DFT results

Formula, Symmetry, Case, Theory, Remark, Result, experiment
GaInPAs, Pmm2, -, optPBE-vdW, doubtful: it includes the strain energy of another functional's geometry, ΔHf -0.26 eV atom⁻¹, -
delta′-dititanium nitride, -, -, r2SCAN-L, -, density of states N(E) averaged over approximately EF ± 0.4 eV 0.496 states/eV per atom, -
Zn2In2S5, R3m, "sheet, 2 layers", PET-OMAD-S+D3(BJ) (machine-learned potential), -, cleaving energy 0.96 J m-2, -
IrLaSiP, P4/nmm, "Cu_Ir, 1/8 substitution", HSE06, -, density of states N(E) averaged over approximately EF ± 0.4 eV 0.291 states/eV per atom, -
sodium manganese pyrophosphate, P-1, "Mg_Na (5-fold site), 1/8 substitution", r²SCAN, -, energy of substitution 1.44 eV, -
Ga5As2Sb3, I-4m2, "(100) slab, film thickness 8.4 Å", r2SCAN+rVV10, -, electron affinity (EA) 4.03 eV, -
molybdenum vanadium carbide MoVC2, -, "(10-10) slab, about 10 Å thick, with germanium in place of the outermost carbon", r²SCAN, -, density of states N(E) averaged over approximately EF ± 0.2 eV 0.760 states/eV per atom, -
Zn2SeTe, P3m1, "Cl substituting for Te (site 3 of 4), 1 in 12", BEEF-vdW, doubtful: it includes the strain energy of another functional's geometry, energy of substitution 0.31 eV, -
HfZrO2, P321, -, SCAN, -, density of states N(E) averaged over approximately EF ± 0.4 eV 0.044 states/eV per atom, -
V15Pt intermetallic, Pm-3m, "H_i^{×}, 32-site supercell", HSE06, -, density of states N(E) averaged over approximately EF ± 0.4 eV 0.981 states/eV per atom, -
W2TaS3Se3, Cm, "nanosheet, 3-layer stack", HSEsol, -, density of states N(E) averaged over approximately EF ± 0.2 eV 0.241 states/eV per atom, -
magnesium cadmium telluride Mg4CdTe5, Cm, "V_Mg^{×} (site 4 of 4), 30-atom host supercell, chemical potentials taken from the elemental phases", MACE-MPA-0+D3(BJ) (machine-learned potential), -, energy of formation 2.90 eV, -
MoW3Ge2Si6, C2/m, "Ga_Si (next to 3 Mo, 5 Si and 2 W), 1/18 substitution", r²SCAN, -, energy of substitution 0.43 eV, -
Ca2YCu9 intermetallic, C2/m, -, rev-vdW-DF2, -, density of states N(E) averaged over approximately EF ± 0.4 eV 0.509 states/eV per atom, -
BaRhPt2Ga4 intermetallic, R-3m, "V_Pt^{×}, 32-site supercell", r2SCAN+SOC, -, density of states N(E) averaged over approximately EF ± 0.4 eV 0.385 states/eV per atom, -
magnesium cadmium zinc oxide Mg3CdZn2O6, C222, "F_i^{×}, 24-atom host supercell, chemical potentials taken from the elemental phases", r²SCAN, -, energy of formation -0.28 eV, -
SnZn2SiAs4, I-42m, "(100) slab, film thickness 5.7 Å", PBEsol, -, VBM depth below vacuum 5.21 eV, -
Rb4SeTe, R-3m, "(11-20) slab, film thickness 5.8 Å", PBEsol, -, VBM depth below vacuum 3.33 eV, -
ZnCN2, C2, "Ge substituting for N, 1 in 16", RS-DDH, -, computed occupied-unoccupied gap 2.326 eV; total spin magnetic moment of the cell 1 μB; largest atomic spin magnetic moment 0.120 μB, -
chromium disulfide, R3m, "O_i^{×}, 48-atom cell, S-rich growth conditions", rVV10, -, energy of formation -0.49 eV, -
Au3Ag7Zn intermetallic, P3, "Au_i^{×}, 33-site supercell", mBEEF, doubtful, density of states N(E) averaged over approximately EF ± 0.4 eV 0.246 states/eV per atom, -
calcium lanthanum telluride CaLa4Te5, I4/mmm, -, PBEsol, -, elastic modulus C33 141.3 GPa; elastic modulus C44 10.60 GPa; Hill-averaged Poisson ratio 0.304; polycrystalline longitudinal elastic wave velocity vl 3.803 km s⁻¹; S-wave velocity of the polycrystalline material 2.016 km s⁻¹; Debye temperature (elastic) 210.6 K, -
Ta3NbW2Ru2 intermetallic, Pmm2, "Nb_W^{×}, 32-atom host supercell, chemical potentials taken from the elemental phases", TM, doubtful: it includes the strain energy of another functional's geometry, energy of formation 0.08 eV, -
MgRuIrSn intermetallic, F-43m, -, PBEsol, -, density of states N(E) averaged over approximately EF ± 0.2 eV 0.372 states/eV per atom; mean Fermi velocity ⟨vF⟩ 6.789 10⁵ m/s; polycrystalline shear modulus in the Voigt-Reuss-Hill approximation 100.4 GPa; Young's modulus (Voigt–Reuss–Hill average) 256.0 GPa; elastic modulus C11 296.6 GPa; elastic modulus C12 135.7 GPa, -
SrCu2AsSb, P4/nmm, "(100) surface, 8.8 Å film", r²SCAN, -, mean nearest-neighbour distance 2.651 Å; film thickness measured between the outermost atomic centers 7.160 Å; smallest interatomic separation 2.481 Å, -
Ge6Si5C, Pm, -, GFN1-xTB (tight binding), -, density of states N(E) averaged over approximately EF ± 0.4 eV 0.113 states/eV per atom, -
TaRu3 intermetallic, R-3m, "(0001) slab, film thickness 21.9 Å", PBEsol, -, density of states N(E) averaged over approximately EF ± 0.2 eV 1.047 states/eV per atom, -
GaInSTe, R3m, "nanosheet, 1 layer thick", r2SCAN+D3(BJ)-ATM+SOC, doubtful, VBM depth below vacuum 6.01 eV, -
indium zinc bromide InZnBr3, P1, "Au_Zn (site 1 of 2), 1/6 substitution", HSE06, -, computed largest gap near EF 3.038 eV; computed occupied-unoccupied gap 0.000 eV, -
stibnite antimony sulfide, -, "Mo_Sb (5-fold site), 1/16 substitution", LDA, -, total spin magnetic moment of the cell 3 μB; largest atomic spin magnetic moment 2.257 μB, -
iridium magnesium cadmium silicide Ir8Mg5CdSi2, Amm2, -, MACE-MPA-0 (machine-learned potential), -, ΔHf -0.39 eV atom⁻¹, -
ε-molybdenum(VI) oxide, -, -, HSE12, -, computed largest gap near EF 3.716 eV; computed occupied-unoccupied gap 3.716 eV, "MoO3 (orthorhombic alpha-MoO3, Pnma): band gap = 3.2 eV"